revPBE+D3 predicts that cubic Pt2Ho (space group Fd-3m, cubic) has a ΔHf of -1.1 eV atom⁻¹. MS2 gives CuSO4 (space group Pnma) a V/N of 11 A^3/atom. In experiments on CuSO4 (Pnma), the volume is 11.27 Å³/atom (100 K, diffraction). BLYP gives pseudo-hollandite Cr5TlSe8 a length of lattice vector a of 19.560 Å, a length of lattice vector b of 3.761 Å, a c of 9.295 Å and a β angle of 106.31 °. Experiment gives Cr5TlSe8 (C2/m) a = 18.699, b = 3.594, c = 8.942 Å (diffraction, on the paper's own axes). G₀W₀@r2SCAN predicts that magnesium aluminium oxide spinel (with r2SCAN cell and atomic positions) has a theoretical min. direct gap of 8.74 eV. B3LYP gives monoclinic manganese thiophosphate (MnPS3) (space group C2/m, monoclinic) (remark: it relaxed far from the starting structure) a length of lattice vector a of 6.192 Å, a length of lattice vector b of 10.724 Å, a c of 11.125 Å and a β angle of 103.41 °. Experiment gives it a = 6.077, b = 10.55, c = 6.805 Å (monoclinic layered, powder XRD, on the paper's own axes). optB86b-vdW predicts that bixbyite diindium trioxide has a ΔHf of -1.7 eV atom⁻¹. In experiments on it, the formation enthalpy is -925.8 kJ/mol (298 K, Kubaschewski thermochemical tables). revPBE+D3 gives green phase CuSm2BaO5 (remark: 4f moments left out) a spin moment per Cu atom of 0.55 Bohr magnetons. rVV10 gives hetaerolite (zinc manganese oxide) a ΔHf of -1.8 eV atom⁻¹. Experiment gives ZnMn2O4 (I41/amd) a formation enthalpy of -1337 kJ/mol (hetaerolite, 298.15 K). vdW-DF3-opt2 predicts that monoclinic Li2WO6Te (space group P2_1/c, monoclinic) has a theoretical bandgap energy of 3.4 eV. r2SCANh predicts that delafossite silver indium oxide (space group R-3m, rhombohedral) has a theoretical bandgap energy of 1.5 eV. Measurements on it find a band gap of 1.92 eV (α, delafossite). BEEF-vdW predicts that alpha-lithium iridate (space group C2/m, monoclinic) has a ΔHf of -1.4 eV atom⁻¹. revPBE predicts that aragonite calcium carbonate (remark: of the electrons alone, at long wavelengths) has a refractive index (RI) of 1.67 and a birefringence Δn of 0.172. Measurements on CaCO3 (Pnma) find a refractive index of 1.62 (aragonite type, average over the principal directions) and a size of the birefringence of 0.156 (aragonite, at 589 nm). PBE+D3 gives thiospinel V2CuS4 a spin moment per Cu atom of 0.00 Bohr magnetons and a spin moment per V atom of 1.04 Bohr magnetons. r²SCAN predicts that MoPt2-type Pt2V has a ΔHf of -0.6 eV atom⁻¹. Experiment gives it a formation enthalpy of -111.6 kJ/mol (direct synthesis calorimetry at 1473 K). optB86b-vdW predicts that monoclinic CsSbS2 (space group P2_1/c, monoclinic) has a length of lattice vector a of 7.513 Å, a length of lattice vector b of 9.754 Å, a c of 7.170 Å and a β angle of 102.51 °. As measured, it has a = 7.715, c = 7.059 Å (structure determination, on the paper's own axes). r2SCAN+rVV10 gives α-GeTe (space group R3m) a V/N of 27 A^3/atom. In experiments on GeTe (Fm-3m), the volume is 27.16 Å³/atom (diffraction). SCAN gives Ag2MoI4O14 (space group C2/c) a length of lattice vector a of 12.456 Å, a length of lattice vector b of 5.684 Å, a c of 17.440 Å and a β angle of 98.92 °. r2SCAN+rVV10 gives rhombohedral manganese bismuth telluride (Bi2MnTe4) (space group R-3m, rhombohedral) a V/N of 32 A^3/atom. In the lab, it shows a volume of 31.69 Å³/atom (diffraction). LDA gives tetragonal Nb5Ge3 (space group I4/mcm, tetragonal) a ΔHf of -0.5 eV atom⁻¹. GGA-PBE gives Magnéli phase tetravanadium heptoxide a ΔHf of -2.3 eV atom⁻¹. Experiment gives V4O7 (P-1) a formation enthalpy of -2692 kJ/mol (powder, 298.15 K, combustion calorimetry). PBE0 predicts that AgVO2(IO3)2 (space group Pccn) has a length of lattice vector a of 10.617 Å, a length of lattice vector b of 18.725 Å and a c of 14.135 Å. PBE0 predicts that trigonal ZnMn2As2 (space group P-3m1, trigonal) has a theoretical min. direct gap of 1.99 eV. GGA-PBE predicts that lacunar spinel Mo4GaS8 (space group F-43m, cubic) has a ΔHf of -0.8 eV atom⁻¹. OFR2 gives cubic SnZrNi2 (space group Fm-3m, cubic) a vL of 5.14 km s⁻¹, a transverse sound velocity of 2.40 km s⁻¹ and a θD of 320 K. In experiments on SnZrNi2 (Fm-3m), the Debye temperature is 318 K (Heusler).